[HSE06] BaY2Te4 (I-42d): computed band-gap energy = 1.78 eV
[PBEsol] hexagonal CaRh₃Ga₂(101̄0) slab (#191): specific surface energy = 1.62 J/m^2
[HSE06] BaTi2O5 (C2): computed min. direct gap = 4.32 eV, computed band gap with SOC = 3.80 eV, D_calc = 5.11 g cm⁻³, energy above the lowest-energy combination of other phases = 18 meV/atom [experiment: optical gap = 3.4 eV (roughly, at an unstated temperature, from the optical absorption edge, on a single crystal), density = 5.2 g/cm³ (monoclinic, single crystal)]
[r2SCAN] tetragonal KNi₁₀Ge₅ (#83): ΔEf = -0.19 eV per atom
[r2SCAN] monoclinic NaHf₄Nb₆Sn₄C₈ (#10): shear modulus μ = 51 GPa, elastic modulus = 130 GPa
[r²SCAN+rVV10] tetragonal Sr₂MgO₂Cl₂ (#139): compression modulus = 67 GPa
[r2SCAN] MgZnAl2O5 (P3m1): D_calc = 4.33 g cm⁻³, energy above the lowest-energy combination of other phases = 103 meV/atom, cohesion energy = 5.54 eV per atom
[r2SCAN] monoclinic Ti₅Al₇ (#12): net spin moment = 0.00 μB per atom
[the study of adsorption in HSE06+D4 (starting from r²SCAN+rVV10's structures)] tetragonal ordered Cd₀.₇₅Zn₀.₂₅Te(102) slab (#121): O adsorption energy (HSE06+D4) = 2.01 eV, S adsorption energy (HSE06+D4) = 0.57 eV, HSE06+D4 adsorption energy difference (O minus S) = 1.44 eV
[HSE06] monoclinic Ca₂V₃O₈ (#12): ΔEf = -2.86 eV per atom
[r²SCAN+rVV10] tetragonal Cs₄NaIn₂TaS₈ (#137): average volume per atom = 29.8 Å³ per atom
[r²SCAN+rVV10] monoclinic Bi₂HgO₄ (#12): D_calc = 9.88 g cm⁻³, energy above the lowest-energy combination of other phases = 12 meV/atom, cohesion energy = 3.54 eV per atom
[r2SCAN] orthorhombic Ti₃₃Ge₂Si₁₃ (#22): ΔEf = -0.63 eV per atom
[r2SCAN] rhombohedral Ta₂CCl (#166): D_calc = 11.06 g cm⁻³, energy above the lowest-energy combination of other phases = 109 meV/atom, cohesion energy = 7.10 eV per atom, total DOS at the Fermi energy = 0.36 per eV per atom
[r²SCAN+rVV10] tetragonal Ba₉Hg₂Te₉ (#123): D_calc = 5.59 g cm⁻³, cohesion energy = 4.05 eV per atom
[r²SCAN+rVV10] gamma-cuprous iodide (#216): average volume per atom = 26.7 Å³ per atom [experiment: volume = 27.74 Å³/atom (diffraction)]
[r2SCAN] orthorhombic scandium orthoborate (#62): compression modulus = 167 GPa [experiment: ScBO3 (R-3c): bulk modulus = 166 GPa (synchrotron powder XRD in a diamond anvil cell at room temperature)]
[r2SCAN] cubic Co₇Pt (#225): maximum on-site magnetic moment = 2.04 Bohr magnetons, magnetic polarization J = 1.74 T, magnitude of the spin polarization at the Fermi level = 68 %, min(E_non-FM) − EFM = 128 meV per magnetic atom
[r²SCANh] HfAl4C4 (P-3m1): net spin moment = 0.00 μB per atom
[r2SCAN] tetragonal BaSc₃InN₂ (#129): net spin moment = 0.00 μB per atom
[r2SCAN] triclinic TlSb₃(N₃)₁₂ (#1): ε∞ (r2SCAN) = 4.46
[r2SCAN] hexagonal Na₃PtAu₂Sn₃(112̄0) slab (#189): specific surface energy = 0.64 J/m^2
[r²SCAN+rVV10] tetragonal Sr₂InSb₂F(211) slab (#132): specific surface energy = 0.55 J/m^2
[r²SCAN+rVV10] TlInCl2 (P213), (111) surface: specific surface energy = 0.28 J/m^2